Within r2SCAN, an atomically thin sheet of Sc2SbAsSTe5 is found to have an E_mix (reference: Sc2Sb2STe5 and Sc2As2STe5 sheets of the same type) of 6.715 meV per atom.

InK4Br5 (001) [I4/m] (13.1 Å thick) was studied in MS-B86bl, where its E_vac − E_CBM equals 1.19 eV.

Neutral V_Fe in FeNbB4 [P6/mmm] (24-atom simulation cell, with respect to the elemental phases) was studied in r2SCAN, where its defect formation enthalpy ΔHf equals -0.68 eV.

AlRu2La2 (100) [Immm] (4.0 Å thick) was studied in HSE06 (remark: doubtful: it includes the strain energy of another functional's geometry), where its specific surface energy equals 1.02 J m-2.

Ru5NbTi4 (110) [P4/mmm] (6.5 Å thick) was studied in HSE06, where its calculated band-gap energy equals 0.00 eV.

Within r2SCAN, a sheet of CrAlSe3 [Cmc21] (2 layers) is found to have a net magnetization of 0.60 μB/atom.

Within BEEF-vdW, IrTi4Zr (100) [C2/m] (16.1 Å thick) is found to have a DOS near EF (about ±0.2 eV) of 1.277 states/eV per atom.

Within HSE06, a neutral Al vacancy in Mn4AlSnC2 [P-6m2] (32-atom cell, from the pure elements) (remark: not the ground state; doubtful: it includes the strain energy of another functional's geometry) is found to have a defect formation enthalpy ΔHf of 1.90 eV.

The (0001) surface of Rh2Pt [P-3m1] (13.2 Å film) was studied in PBEsol, where its DOS near EF (about ±0.2 eV) equals 1.719 states/eV per atom.

Within HSE06, InSc2S (11-20) [R3m] (3.5 Å thick) is found to have a calculated band-gap energy of 0.00 eV.

Within PET-MAD-S 1.6 (machine-learned potential), SnLiS2 [R-3m] is found to have a formation enthalpy of -0.84 eV atom⁻¹.

The (100) surface of ZrAsS [Immm] (5.4 Å film) was studied in LDA (remark: doubtful), where its DOS near EF (about ±0.2 eV) equals 0.348 states/eV per atom.

Zr_Hf in Hf2PSe2 [R-3m] (sublattice concentration 1/14) was studied in r²SCAN+D3(BJ), where its substitution energy equals -0.21 eV.

A (010) slab of ZnCo2Hf2 (film thickness ~10 Å, plane indexed on the ordered lattice, Cu replacing the outermost Co atoms) was studied in rev-vdW-DF2, where its electron work function equals 4.49 eV.

SnAuAs [P3m1] was studied in BEEF-vdW (remark: doubtful: it includes the strain energy of another functional's geometry), where its formation enthalpy equals 0.04 eV atom⁻¹.

Within r²SCAN+D3(BJ), Cu3K2Se4O12 [P-1] is found to have a largest single-site spin moment (m_max) of 0.709 μ_B.

Within rVV10, 1T-vanadium(IV) selenide is found to have a DOS near EF (about ±0.4 eV) of 0.702 states/eV per atom, a DOS spin polarization near EF of 28.44 % and a largest single-site spin moment (m_max) of 0.842 μ_B.

Within rev-vdW-DF2, Bi2Ti (100) [Fddd] (7.2 Å thick) is found to have a DOS near EF (about ±0.2 eV) of 0.821 states/eV per atom.

When undoped CuGaO2 (R-3m) is measured, the band gap is 2.55 eV (powder, optical absorption). Within vdW-DF-cx, Al_Ga in delafossite copper(I) gallium oxide [R-3m] (Al doping level: 25%) is found to have a calculated maximum gap around the Fermi energy of 1.106 eV and a calculated E_gap (HOMO-LUMO) of 1.106 eV.

The (001) surface of Ti2Nb3N5 [C2/m] (14.5 Å film) was studied in HSE06 (remark: doubtful: it includes the strain energy of another functional's geometry), where its specific surface energy equals 1.85 J m-2.

Within r2SCAN, Hf6N5 [C2/m] is found to have a min. internuclear distance of 2.217 Å.

Neutral Xe_i in VCdCsCl6 [P312] (27-site supercell) was studied in HSE06 (remark: doubtful), where its calculated maximum gap around the Fermi energy equals 2.969 eV.

A sheet of Sn2Mo2S5Se3 [Cm] (1 layer) was studied in TM, where its calculated minimum direct band gap equals 0.479 eV.

Within HISS, MoTaZr2C4 (11-20) [R3m] (6.4 Å thick) is found to have a calculated band-gap energy of 0.00 eV.